r2SCAN predicts that Sc2GaN3 in P3m1, #156 has a volume per atom of 11.4 Å^3/atom.
r2SCAN gives Lu5B9O21 in P2/c, #13 a volume per atom of 9.1 Å^3/atom.
r2SCAN gives Ag3B2 in P21/c, #14 a volume per atom of 13.2 Å^3/atom.
r2SCAN gives Sr2Sc2O5 in Pnma, #62 a volume per atom of 13.4 Å^3/atom.
r2SCAN gives aluminum phosphate in Imm2, #44 a volume per atom of 20.8 Å^3/atom. In experiments on AlPO4 (P3121), the volume is 12.86 Å³/atom (diffraction).
r2SCAN+U predicts that Zn7Fe22O40 in Cm, #8 has a volume per atom of 10.9 Å^3/atom.
r2SCAN+rVV10 predicts that InAlNbSe5 in C2/m, #12 has a volume per atom of 24.3 Å^3/atom.
r2SCAN gives orthorhombic dicalcium stannide a volume per atom of 31.9 Å^3/atom.